As measured, MgSiAs2 (I-42d) has a band gap of 1.83 eV.
Q: What does HSE06@PBE give for MgSiAs₂ (Pna2₁)?
A: The calculated direct band gap is 2.265 eV.

In the lab, Y2Mn2O7 (Fd-3m) shows a = 9.91 Å (298 K, diffraction).
Q: What does DFT-PBEsol give for Y2Mn2O7 (Fd-3m) (no spin)?
A: The unit cell dimension a is 9.794 Å, the ρ_calc is 5.652 g/cm^3 and the avg. NN distance r_NN is 1.944 Å.

Q: What does DFT-PBEsol give for ordered Zr₀.₅Ti₀.₅As (P6̄m2) (ordered P6̄m2 structure with 9% unlike-atom pairs)?
A: The average volume per atom is 18.4 A^3/atom.

Q: What does PBEsol+D3 give for MgSnO₂ (P4mm) (remark: doubtful)?
A: The directionally averaged hole effective mass (harmonic mean) is 1.662 m_0.

Q: What does DFT-HSE06 give for ordered Cd₀.₅Hg₀.₅S₀.₅Te₀.₅ (Pmm2)?
A: The calculated direct band gap is 0.570 eV.

When ZnTe (F-43m) is measured, the highest zone-centre phonon is 177 cm⁻¹ (zinc blende, single crystal, 300 K, off-resonance Raman).
Q: What does DFT-PBEsol give for ZnTe (F-43m) (remark: without LO-TO splitting)?
A: The highest Γ-point phonon frequency is 182 1/cm.

Q: What does DFT (LDA) give for Zr2NCl (P-6m2) (on the lattice of Ti2NCl)?
A: The density of electronic states g(E) within roughly 0.2 eV on either side of the Fermi level is 0.299 states/eV per atom and the avg. Fermi velocity v_F is 4.693 10⁵ m/s.

Q: What does revTPSS give for Ga₃NPAs (P3m1)?
A: The density of electronic states g(E) within roughly 0.2 eV on either side of the Fermi level is 0.088 states/eV per atom.

Q: What does PBE+D3(BJ) give for ordered Rb₀.₅Na₀.₅O₄Br (R3m) (remark: doubtful)?
A: The formation energy per atom is -0.36 eV per atom.

Task: estimate the DFT-r2SCAN result for a sheet of W2MoS3Se3 (+2.4% uniaxial strain in its plane, at right angles to a shortest lattice vector).
Answer: unit cell dimension a 3.235 Å, unit cell dimension b 17.27 Å, avg. NN distance r_NN 2.451 Å, separation of the outermost nuclei along the surface normal 3.376 Å, shortest Se–neighbor distance in the first coordination shell 2.529 Å and maximum first-shell bond length around selenium 2.568 Å

Q: What does PET-MAD-S 1.6 (machine-learned potential) give for GaAlNAs (Pmm2)?
A: The average volume per atom is 16.1 A^3/atom.

In the lab, TiH2 (Fm-3m) shows a volume of 7.25 Å³/atom (diffraction).
Q: What does DFT-r2SCAN give for δ-TiH2 (Fm-3m)?
A: The average volume per atom is 7.1 A^3/atom.

Task: estimate the revTPSS result for NiCuSi₄ (P4/mmm) (pressurized to 6 GPa) (remark: doubtful).
Answer: density of electronic states g(E) within roughly 0.2 eV on either side of the Fermi level 0.351 states/eV per atom

Task: estimate the PET-OMAD-S (machine-learned potential) result for rock salt GeSe (Fm3̄m).
Answer: G_H 32.50 GPa, Young's modulus E in the Hill approximation 84.51 GPa, elastic stiffness constant C11 170.5 GPa, elastic stiffness constant C12 20.53 GPa and elastic stiffness constant C44 17.10 GPa

Q: What does DFT-HSE06 give for CdMnSeTe (Cm) (+0.75% uniaxial strain parallel to [100])?
A: The largest on-site spin moment is 4.290 Bohr magnetons.

Task: estimate the HSE06@PBE result for a 2D sheet of ordered Mg₀.₅Zn₀.₅Cl₂.
Answer: electron affinity χ 3.03 eV